Computed values

KYS<sub>2</sub> in R-3m, -1.5% uniaxial strain along [1-100]
functional: DFT (PBE)
mean atomic volume: 26.0 Å³ per atom
lab value: unstrained KYS2 (R-3m): volume 25.54 Å³/atom (293 K, diffraction)